With MEAM (force field), we obtain for CoPt₃ (Pmmm, no. 47) a mean atomic volume of 14 Å³ per atom. Experiment gives CoPt3 (Pm-3m) a volume of 14.06 Å³/atom (diffraction).

With HSEsol, we obtain for the (010) surface of Ga5P2Sb3 (Imm2) (10.3 Å film) (remark: doubtful: it includes the strain energy of another functional's geometry) a surface energy of 0.6 J m-2.

With HSE, we obtain for Pb₅SSe₂Te₂(001) surface (Immm, no. 71) (11.0 Å film) a mean nearest-neighbour distance of 3.035 Å, a separation of the film's two opposite outermost atomic planes of 8.847 Å and a shortest interatomic distance of 2.975 Å.

Calculations on neutral Cu on the Mn site in MnCu₃Te₄ (P-43m, no. 215) (32-atom cell) with HSE12 yield a largest local spin magnetic moment μ_spin of 4.137 μB.

With MS1, we obtain for a Si substitutional on P (site 1 of 3) in In₇N₃P₃As (Cm, no. 8) (1 in 6) a DOS near EF (about ±0.4 eV) of 0.087 states/eV per atom.

Calculations on a Cl substitutional on Te in titanium(II) telluride (Pnma, no. 62) (1 in 16) with HSE (remark: doubtful: it includes the strain energy of another functional's geometry) yield a ΔE_sub of 0.2 eV.

With HSE12s, we obtain for LaOH(110) surface (F-43m, no. 216) (7.9 Å film) (remark: doubtful: it includes the strain energy of another functional's geometry) a surface energy of 0.8 J m-2.

With GGA-PBEsol, we obtain for Ba₂LaRuS₅O (I4mm, no. 107) (remark: not the ground state) a DOS near EF (about ±0.4 eV) of 0.619 states/eV per atom, a spin polarization near EF of 4.01 % and a largest local spin magnetic moment μ_spin of 0.946 μB.

Calculations on a Ge substitutional on P (site 1 of 2) in α-phosphorus(V) nitride (C2/c, no. 15) (1 in 12) with GGA-PBEsol (remark: doubtful: the moment doesn't fit the electron count, so bands are partly filled on this k-mesh) yield a theoretical widest DOS gap near the Fermi level EF of 3.403 eV and a theoretical energy gap between occupied and unoccupied states of 0.000 eV. As measured, P3N5 (amorphous) has an optical gap of 5.1 eV (film, approximate value).

Calculations on Hf₃TiNi₄Ga₂Bi₂ (C2, no. 5) with SevenNet-l3i5 (machine-learned potential) yield an E_f of -0.4 eV/atom.

With r²SCAN+D3(BJ), we obtain for WMo4S10 (Cm) a hole conductivity effective mass (directional harmonic mean) of 0.703 m₀.

Calculations on Mg₂SbAsSe₆ (R3, no. 146) with HSE06+D3 yield a mean atomic volume of 26 Å³ per atom.

With MS-B86bl, we obtain for a neutral H interstitial in YbCuPbSe₃ (Cmcm, no. 63) (36-atom cell) a DOS near EF (about ±0.4 eV) of 0.578 states/eV per atom.

Calculations on Zr₂TiS₆ (C2/m, no. 12) with PET-MAD-S 1.6+D3(BJ) (machine-learned potential) yield a G_VRH of 25.85 GPa, a Young's modulus E in the Hill approximation of 63.96 GPa and a Poisson's ratio (Hill) of 0.237.

Calculations on the (10-10) surface of Hf6Sn2Ge (P-62m) (19.6 Å film) with r²SCAN yield a surface energy of 1.9 J m-2.

With r²SCAN, we obtain for a S substitutional on N (site 2 of 2) in Al₈C₃N₄ (R-3m, no. 166) (1 in 12) a DOS near EF (about ±0.4 eV) of 0.085 states/eV per atom.

Calculations on ScAlN₂(110) surface (P4/nmm, no. 129) (10.8 Å film) with HSE yield a mean nearest-neighbour distance of 2.012 Å, a separation of the film's two opposite outermost atomic planes of 8.778 Å and a shortest interatomic distance of 1.897 Å.

Calculations on a Be substitutional on Mg in magnesium tetraboride (Pnma, no. 62) (1 in 8) with TPSS yield a theoretical energy gap between occupied and unoccupied states of 0.194 eV.

With r²SCAN, we obtain for SrFeRhAs₂(100) surface (I-4m2, no. 119) (4.0 Å film) a work function φ of 4.5 eV.

Calculations on Mg₂ZnO₃(100) surface (Cmc2₁, no. 36) (9.8 Å film) with DFT-LDA yield a surface energy of 1.7 J m-2.

Calculations on a neutral C interstitial in Ca₂AgAl₇ (P4mm, no. 99) (40-atom cell, from the pure elements) with BEEF-vdW (remark: doubtful: it includes the strain energy of another functional's geometry) yield a formation energy of 2.3 eV.

Calculations on an In substitutional on Au in Zr₂AuAg (I4/mmm, no. 139) (1 in 8) with r²SCAN yield an a-axis lattice constant of 4.296 Å, a unit-cell edge length c of 8.505 Å, a doped-site bond distance d_avg, averaged over the 12 nearest neighbours of 3.059 Å and a relative variation of the volume per atom of 0.884 %.

Calculations on a (111)-oriented surface of ceria (cerium(IV) oxide) (6.2 Å film) with r²SCAN yield an ionisation energy of 6.5 eV. When CeO2 (Fm-3m) is measured, the ionisation energy is 7.55 eV (film, (111) face, photoelectron spectroscopy).

Calculations on NiMoB (P4/nbm, no. 125) with r²SCAN yield a crystallographic density Dx of 8.768 g/cc, a mean nearest-neighbour distance of 2.147 Å, an a-axis lattice constant of 5.274 Å, a unit-cell edge length c of 9.013 Å and a mean nearest-neighbour (NN) distance of nickel for a coordination number of 4 of 2.177 Å.